First-principles data

DD-r²SCANH predicts that BaTiO3 (barium titanium oxide) (R-3, No. 148) has a calculated band-gap energy of 6.02 eV. As measured, BaTiO3 (P4mm) has a band gap of 3.2 eV. HSE predicts that CrSe2 (chromium diselenide) (Cmcm, No. 63) (remark: doubtful: a missing or small moment may come from starting with too little spin, or none) has a calculated band-gap energy of 0.88 eV. When CrSe2 (1H (trigonal prismatic) monolayer, P63/mmc) is measured, the band gap is 0.75 eV (monolayer, film, nanostructure, scanning tunneling spectroscopy). SG4 predicts that IrGe2 (iridium germanide) (Pnnm, No. 58) has a calculated band-gap energy of 0.00 eV. HSE gives ordered Ba0.25Sr0.75HgIn (Pm, No. 6) a calculated band-gap energy of 0.00 eV.